At the vdW-DF-cx level, monoclinic indium tantalate shows a bulk elastic modulus of 178 GPa. In the lab, it shows a bulk modulus of 179 GPa (powder, X-ray diffraction under pressure).

At the optB86b-vdW level, pyrite-type NiS2 (Pa-3) shows an isotropic shear modulus of 49.8 GPa, a tensile modulus (isotropic) of 129 GPa, a Poisson's ratio (polycrystalline average) of 0.293, a C11 of 158 GPa, a C12 of 76.2 GPa and a C13 of 76.2 GPa.

According to revPBE, monoclinic neodymium phosphate (P21/c, no. 14) has an average volume per atom of 13.0 A^3/atom. When it is measured, the volume is 12.14 Å³/atom (diffraction).

At the rVV10 level, AlB2-type zirconium diboride shows an isotropic shear modulus of 225 GPa, a tensile modulus (isotropic) of 511 GPa, a Poisson's ratio (polycrystalline average) of 0.137, a C11 of 551 GPa, a C12 of 58.4 GPa and a C13 of 122 GPa. Experimentally, it has a shear modulus of 225 GPa (ceramic), a Young's modulus of 503 GPa (297 K), a Poisson's ratio of 0.14 (298 K), a C11 of 567.8 GPa (single crystal, 300 K), a C12 of 56.9 GPa (single crystal, 300 K) and a C13 of 120.5 GPa (single crystal, 300 K).

At the vdW-DF-cx level, blythite (Mn5Si3O12) shows a calculated band gap Eg of 0.00 eV.

According to SCAN, Na2ZnSn2S6 (Fdd2) has a calculated Eg (direct) of 2.16 eV. As measured, it has a band gap of 2.71 eV (orthorhombic).

According to AFQMC, under hydrostatic pressure, cubic barium fluoride (Fm-3m, no. 225) (structure relaxed at the r²SCAN level) (remark: in a supercell of 6 atoms, carried to the infinite crystal by the RPA) has a bulk elastic modulus of 60 GPa. Experimentally, BaF2 (Fm-3m) has a bulk modulus of 56.82 GPa (298 K, isothermal).

According to SCAN, cubic terbium nitride (Fm-3m, no. 225) has a ΔHf of -1.93 eV/atom. When TbN (Fm-3m) is measured, the formation enthalpy is -350 kJ/mol (powder, 298 K, oxide melt solution calorimetry).

According to PBE, α-indium(I) chloride (P213, no. 198) has an average volume per atom of 31.2 A^3/atom. In the lab, it shows a volume of 29.56 Å³/atom (diffraction).

At the HSEsol level, orthorhombic zinc monoantimonide shows an average volume per atom of 23.8 A^3/atom. When it is measured, the volume is 24.41 Å³/atom (diffraction).

At the LDA level, trigonal barium magnesium tantalate (P-3m1, no. 164) shows an average volume per atom of 13.1 A^3/atom. In experiments on it, the volume is 13.65 Å³/atom (diffraction).

According to optB88-vdW, A15 Mo3Si (Pm-3n) has an a-axis length of 4.913 Å. In experiments on it, a = 4.888 Å (A15).

According to BLYP, orthorhombic BaV2O6·H2O (P212121, no. 19) (remark: it relaxed far from the starting structure) has a bulk elastic modulus of 16 GPa.

According to HSE06+D3, A15 V3Ge (Pm-3n) has a ΔHf of -0.50 eV/atom. In the lab, V3Ge (Pm-3n) shows a formation enthalpy of -141.2 kJ/mol (cubic, 298 K).

According to LDA, chalcopyrite AgFeSe2 (I-42d) has an a-axis length of 5.671 Å and a c of 10.696 Å.

According to PBE+D3, monoclinic lithium trivanadate (P21/m, no. 11) has a ΔHf of -2.30 eV/atom.